Ru2GeSi (P21), +1.5% biaxial strain in the (001) plane, other dimensions held; PBEsol; lowest q = 0 optical phonon frequency ν_opt (minus sign if imaginary) 131.2 cm⁻¹
trigonal TiW2 (P-3m1, trigonal); EAM (force field); average volume per atom 17 Å³/atom
orthorhombic CuBiPCl (Pmn21, orthorhombic); revPBE+D3(BJ); conduction-band effective mass 0.24 m₀
Ba4Zr3SnO12 (P4/mmm); r²SCAN (remark: without LO-TO splitting); maximum zone-center phonon frequency (no LO-TO splitting) 721 cm⁻¹
hexagonal PtPb (P63/mmc, hexagonal); PBE; electronic DOS in a window of about ±0.2 eV centered on the Fermi energy 0.525 states/eV per atom; VRH shear modulus G 29.17 GPa; Young's modulus (Voigt–Reuss–Hill average) 78.98 GPa; single-crystal elastic constant C11 114.0 GPa; single-crystal elastic constant C12 74.86 GPa; single-crystal elastic constant C13 62.41 GPa
cubic In (Im-3m, cubic); PBEsol; average volume per atom 26 Å³/atom [measured: In (I4/mmm): volume 25.49 Å³/atom (diffraction)]
CdSn3O4, nanosheet; PBEsol+U (remark: doubtful); EA 3.7 eV
BaSc2TiO6 (R32); MACE-MPA-0+D3(BJ) (machine-learned potential); enthalpy of formation -3.2 eV atom⁻¹
rhombohedral GaAlS3 (R-3, rhombohedral); HSE06@PBE; calculated band-gap energy 2.6 eV
monoclinic HfTaSi8C10 (Cm, monoclinic); PET-OMat-S (machine-learned potential); average volume per atom 11 Å³/atom
K2CuMnF6 (P4mm); PBE+U; enthalpy of formation -2.7 eV atom⁻¹
RbLiAu2 (P4/mmm), at 8 GPa; r²SCAN; electronic DOS in a window of about ±0.2 eV centered on the Fermi energy 0.207 states/eV per atom
NiPd2In (F-43m), at 2 GPa; PBEsol; electronic DOS in a window of about ±0.2 eV centered on the Fermi energy 0.519 states/eV per atom; mean magnitude of the group velocity on the Fermi surface 5.150 10⁵ m/s
VHI (P63/mmc); PET-OMat-S (machine-learned potential); lowest q = 0 optical phonon frequency ν_opt (minus sign if imaginary) -66.38 cm⁻¹
HfSSe (P3m1); r2SCAN+SOC; calculated band-gap energy 0.7 eV
orthorhombic Pb3ZrSn2O9 (Pmm2, orthorhombic), biaxially strained by +1% in the (001) plane; r²SCAN; total energy per atom referenced to zero strain 2.287 meV per atom; average of the two in-plane principal stresses (tension taken as positive) 2.592 GPa
orthorhombic HfSnGe2O8 (Cmm2, orthorhombic); LDA; enthalpy of formation -2.4 eV atom⁻¹
B1 ZrC; LDA (VWN); calculated band-gap energy 0.0 eV
rhombohedral In4AlAs5 (R3m, rhombohedral); r²SCAN; average volume per atom 27 Å³/atom
monoclinic TiTaRu2 (P2/m, monoclinic); PET-OMat-S (machine-learned potential); enthalpy of formation -0.2 eV atom⁻¹
hexagonal ScTi6Nb (P-6m2, hexagonal); PBE; electronic DOS in a window of about ±0.2 eV centered on the Fermi energy 1.116 states/eV per atom
wurtzite ZnTe; PBEsol (remark: without LO-TO splitting); maximum zone-center phonon frequency (no LO-TO splitting) 184 cm⁻¹ [measured: ZnTe (zinc blende, F-43m): highest zone-centre phonon 177 cm⁻¹ (single crystal, 300 K, off-resonance Raman)]
demicheleite-(I) (BiSI) (Pnma, orthorhombic); rev-vdW-DF2; conduction-band effective mass 0.33 m₀
Hf3ZrSi4S4 (I4mm), +1.6% biaxial strain in the (100) plane; PBE (remark: doubtful); total energy per atom referenced to zero strain 7.025 meV per atom